Computed values

SnS₂, two-dimensional (2D) nanosheet, uniaxial strain of +1% parallel to the shortest primitive vector
functional: DFT (PBE)
lowest zone-center optical phonon frequency (negative if imaginary): 185.8 1/cm

rhombohedral KNbO3 [R3m]
functional: DFT (PBE)
remark: doubtful
hole conductivity effective mass (directional harmonic mean): 1.691 m_e

MgPbTi₂O₆ [I4mm, tetragonal]
functional: PBE+U
computed smallest direct gap: 3.110 eV

NaCl-type CaSe
functional: r2SCAN meta-GGA
remark: without LO-TO splitting
ω_max(Γ): 180 1/cm
observed: highest zone-centre phonon = 168 cm⁻¹ (single crystal, infrared reflection)

HgFI [P-4m2, tetragonal]
functional: PBE+D3(BJ)
V/N: 27 Å^3/atom

WMo [Ama2, orthorhombic], under uniaxial strain of +1.2% in the [010] direction
functional: DFT (PBE)
ΔE vs. the undeformed cell: 1.787 meV per atom
tension-positive uniaxial stress: 3.048 GPa

Ni2HfSnO6 [R3]
functional: DFT (PBE)
largest on-site spin moment: 1.585 μB

W₅Ge₄Si₆ [Cm, monoclinic], (001) plane strained biaxially by +1%
functional: MACE-MPA-0 (machine-learned potential)
V/N: 14 Å^3/atom